{"formula": "ZrTa2", "sg": "Fd-3m", "xc": "PET-MAD-S 1.6 (machine-learned potential)", "volume [Å³ per atom]": 20.4}
{"formula": "HfGeO4", "sg": "C2/m", "xc": "SevenNet-0 (machine-learned potential)", "volume [Å³ per atom]": 13.1, "experiment": "HfGeO4 (I41/a): volume 10.34 Å³/atom (diffraction)"}
{"formula": "orthorhombic copper germanium selenide", "sg": "Imm2", "case": "+1% (001) biaxial strain, out-of-plane dimension fixed", "xc": "BEEF-vdW", "density of states within about 0.2 eV of the Fermi level [states/eV per atom]": 0.194, "energy relative to the unstrained cell [meV/atom]": 1.528, "mean in-plane stress, positive in tension [GPa]": 1.132}
{"formula": "tetragonal RuNi2Al2Ge", "sg": "I4/mmm", "xc": "SevenNet-0 (machine-learned potential)", "volume [Å³ per atom]": 12.8}
{"formula": "monoclinic V2MoTe6", "sg": "C2/m", "case": "-1.5% uniaxial strain parallel to [010]", "xc": "rVV10", "remark": "without LO-TO splitting", "top optical phonon [cm⁻¹]": 302}
{"formula": "rhombohedral ordered Sc0.5Al0.5N", "sg": "R-3m", "case": "(0001) in-plane biaxial strain of +3%", "xc": "PBE0", "calculated band gap [eV]": 2.25}
{"formula": "rhombohedral BaBi2ZrO6", "sg": "R-3", "case": "under 1.5 GPa", "xc": "r²SCAN", "change in volume [%]": -2.305}
{"formula": "ZrTiSe2S4", "sg": "Pm", "xc": "r2SCAN+D3(BJ)", "volume [Å³ per atom]": 20.6}
{"formula": "tetragonal MgHfZrZn", "sg": "P4mm", "xc": "PET-OMat-S (machine-learned potential)", "bulk modulus [GPa]": 71}
{"formula": "orthorhombic potassium aurate", "sg": "Cmcm", "xc": "GGA-PBEsol", "volume [Å³ per atom]": 19.2, "experiment": "KAuO2 (Pmmm): volume 15.75 Å³/atom (diffraction)"}
{"formula": "TiRhPdCu", "sg": "Pmmm", "case": "on the lattice of ZrRhPdCu", "xc": "GGA-PBEsol", "calculated band gap [eV]": 0.00}
{"formula": "rhombohedral CdZn5Te6", "sg": "R3m", "xc": "GGA-PBEsol", "energy of formation [eV per atom]": -0.38}
{"formula": "rhombohedral thallous iodate", "sg": "R3m", "xc": "r²SCAN", "mean electronic relative permittivity": 4.277, "long-wavelength refractive index (mean over directions)": 2.068, "birefringence (extraordinary less ordinary index)": -0.159, "experiment": "TlIO3 (phase not stated): refractive index 1.87 (at 532 nm, along c, 298 K)"}
{"formula": "cubic Co2GaGe", "sg": "Fm-3m", "case": "(001) in-plane biaxial strain of +3%", "xc": "r²SCAN", "remark": "without LO-TO splitting", "top optical phonon [cm⁻¹]": 215}
{"formula": "tetragonal ScTiAg4Al2", "sg": "P4/mmm", "xc": "r²SCAN", "resistivity at 300 K [μΩ cm]": 19.9}
{"formula": "monoclinic calcium gallate", "sg": "P21", "xc": "HSE", "remark": "doubtful", "hole mass (harmonic mean over directions) [m_e]": 1.844}